Calculated properties

Formula & Symmetry & System & Method & Remark & Result & measured \\
\hline
L12 Fe$_3$Pt & - & - & HSE06 hybrid DFT & - & average DOS within approximately ±0.2 eV of the Fermi level 0.730 states/eV per atom; electron spin polarization in an energy window around E$_F$ -78.13 %; largest local spin magnetic moment μ$_{spin}$ 3.314 μ_B & ordered moment 2.7 μB (for Fe) \\
LaYCu2Se4 & P-3m1 & - & GGA-PBEsol & - & ΔH$_f$ -1.05 eV atom⁻¹ & - \\
TiO$_2$ & No. 33 & -1% axial strain in the [010] direction & HSE06 hybrid DFT & - & theoretical E$_g$ (direct) 4.956 eV & unstrained TiO2 (anatase, I41/amd): smallest direct gap 3.5 eV \\
Sc$_2$Co$_3$Ga & No. 166 & -1% axial strain in the [1$\bar{1}$00] direction & HSE06 hybrid DFT & - & theoretical E$_{gap}$ 0.00 eV & - \\
BaAl$_2$Se$_4$ & No. 66 & - & PET-MAD-S 1.6+D3(BJ) (machine-learned potential) & - & average volume per atom 28.5 Å³ per atom & - \\
TiAgCuSn & No. 216 & constrained to the TiRhCuSn lattice & HSE06 hybrid DFT & - & theoretical E$_{gap}$ 0.00 eV & - \\
Ti$_2$Ni$_3$ & No. 12 & - & r2SCAN meta-GGA & - & lowest ω$_{opt}$(Γ) (< 0 if imaginary) 155.2 1/cm & - \\
NaAgPtF$_6$ & No. 149 & - & rev-vdW-DF2 & doubtful & average electron effective mass 3.42 mₑ & - \\
TiNb & No. 227 & - & PET-OMAD-S (machine-learned potential) & - & longitudinal sound velocity v$_l$ (polycrystalline) 4.429 km s⁻¹; polycrystalline transverse sound velocity 1.265 km s⁻¹; Debye temperature Θ$_D$ from the average sound velocity 167.2 K & Ti0.5Nb0.5 (alloy, Im-3m): Debye temperature 236 K (calorimetric, low-temperature specific heat) \\
Co2HfSi2 & I4/mmm & +3% biaxial strain in the (100) plane & HSE06 hybrid DFT & - & average volume per atom 13.5 Å³ per atom & - \\
CaMgPH & No. 166 & - & HSE03 & - & theoretical E$_{gap}$ 1.87 eV & - \\
Sc$_2$InAuO$_6$ & No. 2 & - & r2SCAN meta-GGA & doubtful & hole conductivity effective mass (directional harmonic mean) 3.418 mₑ & - \\